Calculated properties

crystal & symmetry & case & theory & remark & result & experimental value \\
\hline
HfMnAu$_6$ & C2/m, monoclinic & ε_[010] = +1.2%, uniaxial & r²SCAN & - & volume 18 Å³ per atom & - \\
C15 NbCo2 & Fd-3m & - & vdW-DF & - & density of states within about 0.2 eV of the Fermi level 1.744 states/eV per atom; shear modulus (Hill average) 106.2 GPa; Young's modulus (Hill average) 274.5 GPa; elastic constant C11 334.8 GPa; elastic constant C12 163.1 GPa; elastic constant C44 122.4 GPa & Young's modulus = 290 GPa (nanoindentation) \\
Pb4CdTe5 & I4/mmm & -1% biaxial strain in the (001) plane & GGA-PBEsol & doubtful: the gap is so narrow that the bands may be inverted & hole mass (harmonic mean over directions) 0.145 m_e & - \\
VMoS$_2$Se$_2$ & R3m, rhombohedral & -2.4% (0001) biaxial strain & BEEF-vdW & - & computed band gap 0.0 eV & - \\
SrTe3 & P-421m & - & SevenNet-0 (machine-learned potential) & doubtful & bulk modulus 29 GPa & - \\
FeIr$_4$Mg$_3$ & P4/mmm, tetragonal & - & WC & - & net magnetic moment 0.4 μB per atom & - \\
HfSnO$_4$ & I-4m2, tetragonal & - & r²SCAN & - & lattice constant a 3.959 Å; lattice constant c 10.59 Å; density 7.230 g/cm³; mean distance to the nearest neighbour 2.048 Å & - \\
Ta4Ga3Al & Pmm2 & +1.5% uniaxial strain along [001], other dimensions held & HISS+SOC & - & density of states within about 0.2 eV of the Fermi level 0.150 states/eV per atom; energy relative to the unstrained cell 3.681 meV/atom; uniaxial stress, positive in tension 4.651 GPa & - \\
CoRu$_6$Cu$_5$ & Immm, orthorhombic & - & PET-OMat-S (machine-learned potential) & without LO-TO splitting & highest zone-center phonon frequency 248 cm⁻¹ & - \\
NiCr2SnO6 & R3 & - & r²SCAN & - & largest spin moment on one atom 2.904 μB & - \\
Al$_6$Se$_5$S & P3m1, trigonal & 2 GPa & r2SCAN+D4 & - & volume 23 Å³ per atom & - \\
Ba$_5$Se$_4$Te & I4/m, tetragonal & - & GGA-PBEsol & - & formation energy -2.0 eV per atom & - \\
Cs2KTbCl6 & Fm-3m & - & r2SCAN50 & - & largest spin moment on one atom 6.001 μB & - \\
MgIrRuMnC & Pmmm, orthorhombic & - & HSE06 & not the ground state & lowest optical phonon at the zone centre (negative if imaginary) 127.6 cm⁻¹ & - \\
Ca4Se3 & R-3m & +1% biaxial strain in the (11-20) plane & PET-OMAD-S (machine-learned potential) & - & volume 28 Å³ per atom & - \\
LiVRhTl & F-43m, cubic & lattice parameters set to LiTaRhTl values & HSE06 & - & mean electron effective mass 4.23 electron masses & - \\
RhSeBr & P3m1, trigonal & - & rev-vdW-DF2 & - & elastic constant C33 29.55 GPa; elastic constant C44 10.44 GPa; Poisson's ratio (Hill average) 0.281 & - \\
rhombohedral AgBiSe2 & R-3m & at 1.5 GPa & M11 & - & onset of strong absorption (10 per μm) 5.740 eV; reflectance at 589 nm 25.89 %; refractive index at 589 nm 3.072; extinction coefficient at 589 nm 0.000; refractive index at 193 nm 6.695; extinction coefficient at 193 nm 2.593 & - \\
Na$_6$CrS$_4$ & P6$_3$mc, hexagonal & - & r²SCAN & - & density 2.217 g/cm³; mean distance to the nearest neighbour 2.599 Å; lattice constant a 8.998 Å; lattice constant c 6.798 Å; mean distance from the Cr site to its 4 nearest neighbours 2.397 Å & - \\
FePt$_3$ & I4/mmm, tetragonal & -1.5% (001) biaxial strain & r2SCAN+rVV10 & - & density of states within about 0.2 eV of the Fermi level 0.809 states/eV per atom; mean Fermi velocity 3.315 10⁵ m/s; spin polarisation near the Fermi level -20.15 %; largest spin moment on one atom 3.464 μB; orbital moment of the most magnetic element 0.094 μB; energy relative to the unstrained cell 6.558 meV/atom & unstrained FePt3 (Pm-3m): ordered moment = 3.3 μB (for Fe, neutron diffraction) \\
Zn$_2$Si$_2$PSb$_2$As & C2, monoclinic & - & GGA-PBEsol & - & hole mass (harmonic mean over directions) 0.130 m_e & - \\
ZnTaNi$_2$ & P4/mmm, tetragonal & - & PET-OMat-S (machine-learned potential) & - & shear modulus (Hill average) 64.76 GPa; Young's modulus (Hill average) 172.4 GPa; elastic constant C11 241.6 GPa; elastic constant C12 140.2 GPa; elastic constant C13 143.0 GPa; elastic constant C33 201.2 GPa & - \\
HgMn2Zn2STe4 & P1 & - & B1WC & - & computed band gap 1.3 eV & - \\
PdO$_2$F$_2$ & P-1, triclinic & 0.5 GPa & HSE06+D3 & - & lattice constant a 4.794 Å; lattice constant b 5.359 Å; lattice constant c 5.624 Å; density 4.654 g/cm³; mean distance to the nearest neighbour 1.692 Å; shortest distance from F to its first shell of neighbours 1.970 Å & - \\